crystal & symmetry & case & theory & remark & top zone-centre optical mode [cm-1] & experiment \\
\hline
AlIn$_2$N$_3$ & P$\bar{3}$m1, no. 164 & +2.4% biaxial strain in the (0001) plane & r2SCAN & without LO-TO splitting & 601 & - \\
Rh$_2$Ti$_2$AsP & P$\bar{4}$m2, no. 115 & - & PBEsol & without LO-TO splitting & 327 & - \\
TlGeP & P3m1 & - & PET-MAD-S 1.6 (machine-learned potential) & without LO-TO splitting & 357 & - \\
CuZnBa$_2$P$_2$ & P$\bar{6}$m2, no. 187 & - & PBEsol & without LO-TO splitting & 305 & - \\
Sr2ZnSi3 & Cm & - & PBEsol & without LO-TO splitting & 330 & - \\
ZnO (zinc monoxide) & I4/m, no. 87 & - & PBEsol & without LO-TO splitting & 635 & ZnO (P63mc): highest zone-centre phonon 551.7 cm⁻¹ (single crystal, 10 K, inelastic neutron scattering) \\
InScSe$_2$ & P6$_3$/mmc, no. 194 & +1% biaxial strain in the (0001) plane & HSE06 & without LO-TO splitting & 295 & - \\
Al$_3$CuTi$_2$ & R$\bar{3}$m, no. 166 & - & r2SCAN & without LO-TO splitting & 532 & - \\
SrRuFeB2 & I-4m2 & - & r2SCAN & without LO-TO splitting & 605 & - \\
Al2TeSe4 & I4/m & -1% uniaxial strain along [110] & PBEsol & without LO-TO splitting & 402 & - \\
AlZr$_2$C & R3m, no. 160 & - & HSE06 & without LO-TO splitting & 592 & - \\
Si$_5$C$_2$Ge$_3$ & R3m, no. 160 & - & r2SCAN & without LO-TO splitting & 745 & - \\